Simulation summary

tetragonal Ca₄Be₃(SeO₄)F₁₂ [P4̄, no. 81] by r²SCAN+rVV10 => enthalpy of formation -3.42 eV per atom
Sc2Hf5Ta3C10 [R-3m] by r2SCAN meta-GGA => magnetic moment 0.00 Bohr magnetons per atom
tetragonal ZrCu₂Ge₂ [I4/mmm, no. 139] by r2SCAN meta-GGA => atomic volume 15.4 Å³ per atom
orthorhombic BaCdO₂ [Pnma, no. 62] by r2SCAN meta-GGA => bulk modulus 93 GPa
trigonal HfSb₆SiTe₁₂ [P3m1, no. 156] by r²SCAN+rVV10 => enthalpy of formation -0.20 eV per atom
CuAlHf2N4 [P3m1] by r2SCAN meta-GGA => bulk modulus 206 GPa
La2AcS4 [Cmcm], (130) surface by DFT (PBEsol) => surface energy σ 0.64 J/m^2
monoclinic Pr₅Ga₃ [Cm, no. 8] by r2SCAN meta-GGA (remark: 4f moments left out) => magnetic moment 0.03 Bohr magnetons per atom
orthorhombic SrCaHf₂O₆ [Pmn2₁, no. 31] by r²SCAN+rVV10 => magnetic moment 0.00 Bohr magnetons per atom
Ru2VGe [Fm-3m] by r²SCAN+rVV10 => calculated band gap Eg 0.00 eV
rhombohedral lead metaborate [R3c, no. 161] by HSE06 hybrid DFT => calculated band gap Eg 5.02 eV
monoclinic LiCaMgSiN₃ [C2/m, no. 12] by an estimate of Ce³⁺'s light (PBEsol ΔSCF and a learned potential's force constants) => Ce(III) luminescence Stokes shift (est.) 0.26 eV, estimated FWHM of each of the two Ce³⁺ emission bands at 300 K 218 meV
rhombohedral Mn₂ScTaO₆ [R3, no. 146] by r²SCAN+U => modulus of rigidity (G) 80 GPa, Young's modulus E 209 GPa
hexagonal Zr₅MnAl₃ [P6₃/mcm, no. 193] by r2SCAN meta-GGA => maximum on-site magnetic moment 0.21 Bohr magnetons, net magnetization 0.00 T, abs((N_↑ − N_↓)/(N_↑ + N_↓)) at EF 0.00 %, energy change from FM to the most stable non-FM ordering -4 meV per magnetic atom
monoclinic magnesium metavanadate [C2/m, no. 12] by r2SCAN meta-GGA => atomic volume 12.9 Å³ per atom [lab value: volume 11.28 Å³/atom (diffraction)]
ZnBe3Se4 [I-42m], As on Se's site by r²SCAN, against HSE06's band edges => dopant acceptor ionization energy EA − EV 1.19 eV, deepest defect transition level, from the nearer of the VBM and CBM 1.19 eV
tetragonal lead titanium oxide [P4mm, no. 99] by r2SCAN meta-GGA => atomic volume 13.2 Å³ per atom [lab value: volume 12.67 Å³/atom (158 K, diffraction)]
rhombohedral Na₄MgCl₆ [R3̄c, no. 167] by r2SCAN meta-GGA => atomic volume 22.6 Å³ per atom
tetragonal FeCo₅Ge₂ [P4/mmm, no. 123], (100) surface plane by RPBE => DFT (RPBE) adsorption energy for H* -0.58 eV, *OH adsorption energy ΔE from RPBE -0.16 eV, relative adsorption energy Ead(H) − Ead(OH) at the RPBE level -0.42 eV
tetragonal Mg₂CdZnSe₄ [I4̄2m, no. 121] by HSE06 hybrid DFT => calculated band gap Eg 2.72 eV
Ti5HgPbB8 [P3m1] by r2SCAN meta-GGA => enthalpy of formation -0.86 eV per atom
cubic Sc₄MgRu₆As₆ [Im3̄m, no. 229] by r2SCAN meta-GGA => atomic volume 16.3 Å³ per atom
trigonal Zr₁₆Co₂As₁₇ [P3̄m1, no. 164] by r2SCAN meta-GGA (remark: the magnetic order is undecided) => maximum on-site magnetic moment 0.35 Bohr magnetons, net magnetization 0.00 T, abs((N_↑ − N_↓)/(N_↑ + N_↓)) at EF 0.00 %, energy change from FM to the most stable non-FM ordering -1 meV per magnetic atom
triclinic K₃SbO [P1, no. 1] by r2SCAN meta-GGA => modulus of rigidity (G) 7 GPa, Young's modulus E 18 GPa